WSeTe, sheet by WC → calculated bandgap 1.35 eV
HfTiVN3 in I4mm, +1% biaxial strain in the (001) plane, other dimensions held by optB88-vdW → calculated bandgap 0.00 eV
Ta2MoGeSi5 in Cm by GGA-PBE → calculated bandgap 0.00 eV
Pt₅TlPb in P4/mmm by r2SCAN meta-GGA → calculated bandgap 0.00 eV
hexagonal YAlO₃ by PBE0@PBE → calculated bandgap 6.14 eV
InB₅P₆ in P6̄2m by DFT-LDA → calculated bandgap 0.00 eV
rhombohedral BaTiO₃, uniaxially strained by +1.6% along [0001] by r²SCANh → calculated bandgap 3.64 eV [experiment: unstrained BaTiO3 (tetragonal perovskite): band gap 3.2 eV (approximate value)]
CaMgHf2P4 in P4/mmm by r2SCAN meta-GGA → calculated bandgap 0.00 eV
Ag2CO3 in C2/m by HSE06@PBE → calculated bandgap 1.91 eV [experiment: Ag2CO3 (monoclinic, P21/m): band gap 2.5 eV]
CuPt-ordered In₀.₅Ga₀.₅Sb, uniaxially strained by -2% along [112̄0] by HSE06+SOC (remark: doubtful: the gap is so narrow that the bands may be crossed or inverted) → calculated bandgap 0.13 eV [experiment: unstrained In0.5Ga0.5Sb (alloy, F-43m): band gap 0.43 eV]
Y₂GeSiO₇ in Cm, fixed La₂GeSiO₇ cell by GGA-PBE → calculated bandgap 3.68 eV
YNbO₄ in P4̄m2, pressure: 12 GPa by GW (G₀W₀@PBE) → calculated bandgap 2.66 eV [experiment: YNbO4 (monoclinic fergusonite, C2/c) at ambient pressure: band gap 4.55 eV (powder, UV-vis diffuse reflectance)]
ordered Sn₀.₁Ge₀.₈Si₀.₁ in Cm by r2SCAN meta-GGA → calculated bandgap 0.30 eV
AlN in F4̄3m, uniaxially strained by +0.75% along [111] by GGA-PBE → calculated bandgap 3.28 eV [experiment: unstrained AlN (zincblende, F-43m): band gap 5.4 eV (indirect)]
PdNiGeSi in P4mm by DFT-LDA → calculated bandgap 0.00 eV
RbTaO₃ in Amm2, fixed KTaO₃ cell by DFT-LDA → calculated bandgap 2.10 eV
In5AlN6 in Cm by PBE0 → calculated bandgap 1.63 eV
wurtzite InSb in P6₃mc, (112̄0) biaxial strain, ε = +2% by DFT-LDA → calculated bandgap 0.00 eV [experiment: unstrained InSb (F-43m): band gap 0.16 eV]
cubic PbHfO₃ in Pm3̄m, structure relaxed from Pmmm at 4 GPa by DFT-LDA → calculated bandgap 2.35 eV [experiment: PbHfO3 (perovskite, Pbam) at ambient pressure: band gap 3.4 eV (optical measurement)]
Ru₂CoPdSi₈ in R3m by GGA-PBE → calculated bandgap 0.00 eV
ceria (CeO2) in Fm-3m, +4.5% uniaxial strain along [111], other dimensions held by HSE06 hybrid DFT → calculated bandgap 3.27 eV [experiment: unstrained CeO2 (Fm-3m): band gap 3.19 eV]
orthorhombic ZnGeN₂ by GGA-PBE → calculated bandgap 1.95 eV [experiment: band gap 3.4 eV (direct)]
AlSc₂N₃ in P3̄m1 by HSEsol → calculated bandgap 1.36 eV
ordered PbZr₀.₅Ti₀.₅O₃ in P4mm by GW (G₀W₀@PBEsol) → calculated bandgap 3.67 eV